Calculated properties

SevenNet-0 (machine-learned potential) gives Ba₄Pt₂AuZn intermetallic [P6̄m2] a mean atomic volume of 40.1 Å3/atom. LAK gives CuPt₂AgAl₄ intermetallic [Cmmm] (cell parameters taken from CuPt₂NiAl₄) a density of states within about 0.2 eV of the Fermi energy of 0.210 states/eV per atom. MACE-MPA-0 (machine-learned potential) gives anti-Ruddlesden–Popper Ca₄As₂O [I4/mmm] a compression modulus of 57 GPa. DFT (r2SCAN) predicts that niobium cobalt nickel silicide (Nb₃Co₂NiSi₃) [P3m1] has a mean atomic volume of 15.1 Å3/atom. DFT-LDA predicts that Ni3Pt4Cu [P4/mmm] has a density of states within about 0.2 eV of the Fermi energy of 1.520 states/eV per atom, a spin polarization around the Fermi energy of -30.75 % and a largest single-site spin moment (m_max) of 0.609 μ_B. sX-LDA gives copper bismuth tungsten oxide (CuBiW₂O₈) [P1] a theoretical E_g^dir of 2.490 eV. Experiment gives it a smallest direct gap of 1.91 eV (powder, UV-visible absorption). HSE06+D3(BJ) gives C₆H₈N₂Te₂ [P2₁/c] (at 4.5 GPa) a mean atomic volume of 9.9 Å3/atom. MACE-MPA-0 (machine-learned potential) predicts that URhGa₅ intermetallic [P4/mmm] ([100] axis strained uniaxially by +1.6%) has a min. optical phonon freq. at Γ (imag. as negative) of 95.59 cm^-1.